## CuBaSF (space group P4/nmm, no. 129)
HSE results
computed smallest direct gap: 2.76 eV
computed Eg^SOC: 2.75 eV
experiment: band gap 3.2 eV (298 K, bulk sample, undoped), band gap 3.2 eV (optical measurement)

## xenotime HoPO4
HSE results
remark: 4f levels left out
computed smallest direct gap: 8.05 eV
computed Eg^SOC: 8.03 eV

## MgCs4Br6 (space group R-3c, no. 167)
HSE results
computed smallest direct gap: 5.21 eV

## Bi4Al7CrO18 (space group P2)
HSE results
computed smallest direct gap: 3.65 eV